Calculations on Na2SbAs4P [I-4] with r²SCAN+rVV10 yield a heat of formation of -0.13 eV/atom.
Calculations on InPd4Ge [Pmc2_1] with DFT (r2SCAN) yield a shear modulus of 45 GPa and a Young's modulus of 123 GPa.
Calculations on HgAgSI [P2_12_12_1] with hybrid DFT (HSE06) yield a calculated band-gap energy of 2.56 eV.
Calculations on Mg2HgCdS4 [I-42m] with DFT (r2SCAN) (remark: with a line 89% as strong at 240 cm⁻¹) yield a strongest IR peak position of 343 1/cm.
With DFT (r2SCAN), we obtain for antiperovskite TlSc3C an atomic volume of 18.7 Å³/atom.
With DFT (r2SCAN), we obtain for the (10-10) surface of Ti3GeN2 [P63/mmc] a work function Φ of 3.30 eV.
With r²SCAN's bands fitted to HSE06's (with spin-orbit coupling), we obtain for InGa3Te4 [P63mc] a SOC-included HSE06 gap of the input bands of 0.79 eV.
With phonons at Γ and the response to a field (r²SCAN+rVV10), we obtain for AlBe2AgTe4 [I-42m] (temperature: 900, carriers: electrons, doping: 19) an εs (AMSET input) of 9.2 and an effective polar phonon frequency in energy units of 45 meV.
With phonons alone in r²SCAN, at 300 K, we obtain for Ba2LaO3 [Immm] a r2SCAN electron mean free path at room temperature, including any spin-orbit correction of 6.5 nm and a ρph(300 K) from r2SCAN with any SOC correction of 34.42 micro-ohm cm.
With hybrid DFT (HSE06), we obtain for MgBeSn2As4 [I-4] a calculated band-gap energy of 1.27 eV.
Calculations on Co6FeMn [Amm2] with r²SCAN, from the optical spectrum yield a Drude plasma energy ħω_p of 6.66 eV.
With the Boltzmann equation for a metal (on r²SCAN's electron-phonon coupling, with PBEsol's spin-orbit correction), we obtain for In2Sc3Te6 [C2/m] a r2SCAN electron mean free path at room temperature, including any spin-orbit correction of 5.6 nm, a phonon-limited electrical resistivity at room temperature of 100.00 micro-ohm cm, an electrical resistivity of a square nanowire 8 nm wide at room temperature (r2SCAN, with any SOC correction) of 130.0 micro-ohm cm, a Drude relaxation time at room temperature (r2SCAN, with any spin-orbit correction) of 10.7 fs, a ratio of worst-direction to best-direction resistivity in r2SCAN, after any SOC correction of 1.17 and a minimum over directions of the phonon-limited resistivity ρ at room temperature (r2SCAN, with SOC correction if any) of 91.06 micro-ohm cm.
With r²SCAN+U, we obtain for NiHo2BaO5 [Immm] an atomic volume of 13.5 Å³/atom. Experiment gives NiHo2BaO5 (Immm) a volume of 13.66 Å³/atom (diffraction).
Calculations on Ga2NiZr6(11-21) [P-62m] with DFT (r2SCAN) yield a surface energy per unit area of 1.73 J/m^2.
Calculations on Sr3CaO4 [Cmmm] (temperature: 300) with Boltzmann equation in PET-MAD, on a structure that the potential relaxed and DFT didn't yield a proportion of lattice thermal conductivity due to interband phonon tunnelling at room temperature (Boltzmann transport, machine-learned interatomic potential) of 5.46 %, a four-phonon scattering rate normalized to the total rate for heat-carrying phonons at room temperature (BTE with MLP force constants) of 8.7 %, a MLIP-BTE mean free path Λ50 at 50% thermal conductivity accumulation at room temperature of 34.5 nm, a lattice thermal conductivity κa at room temperature (Boltzmann transport, ML potential) of 6.54 W/m-K, a MLIP-based phonon thermal conductivity in the b direction at room temperature from Boltzmann transport theory of 6.72 W/m-K and a c-axis phonon thermal conductivity κph at room temperature (Boltzmann transport equation, MLFF) of 6.62 W/m-K.
With Boltzmann equation in r²SCAN+rVV10, we obtain for SnGeSe2 [Pm] a Wigner coherence term as a fraction of the total lattice thermal conductivity at room temperature (r2SCAN, Boltzmann transport) of 8.87 % and a mean relative phonon linewidth at room temperature (BTE, r2SCAN) of 4.83 %.
With r²SCAN+rVV10, we obtain for VNaCs2O4 [P2_1/m] an atomic volume of 18.9 Å³/atom. In experiments on VNaCs2O4 (P21/m), the volume is 20.14 Å³/atom (diffraction).
Calculations on Ti4SnO10 [P-1] with hybrid DFT (HSE06) yield a calculated band-gap energy of 3.45 eV.
With hybrid DFT (HSE06), we obtain for GaSbO3 [Pcca] a heat of formation of -1.55 eV/atom.
Calculations on Ta2HfC3 [Immm] with r²SCAN, for the best-conducting or the mean polarisation (remark: above a zero of ε1 at 2.27 eV that is too damped to count) yield a lowest plasmon energy for the most conductive or the average polarisation of 22.97 eV.
With DFT (r2SCAN), we obtain for Tm2Co3Ga9 [Cmcm] a ratio of the two largest principal plasma energies (smaller/larger) of 0.96, a flat-surface absorptance averaged over the solar spectrum of 47 %, a visible light transmission (VLT) at 10 nm film thickness of 17 %, a localized surface plasmon resonance quality factor −ε1/ε2 at 633 nm of 0.00, a reflectance (633 nm) of 54 % and a polarization contrast in reflectance at 633 nm of 7 points.
Calculations on Lu2LiTe3 [C2/m] (start: r²SCAN) with G0W0@r²SCAN yield a τe at 2 eV (G₀W₀) of 3.2 fs, a G0W0 electron inelastic scattering length at 2 eV of 0.8 nm and a G0W0 electron inelastic scattering length at 5 eV of 0.61 nm.
With DFT (r2SCAN), we obtain for GaFeTa4 [P4/mmm] a ρ of 14.30 g/cm^3, an energy relative to the most stable decomposition products of 160 meV atom⁻¹, a cohesive energy per atom of 6.58 eV/atom and a N(EF) of 0.58 per eV per atom.
Calculations on SiTe2 [C2/c] with r²SCAN+rVV10 yield an atomic volume of 32.8 Å³/atom.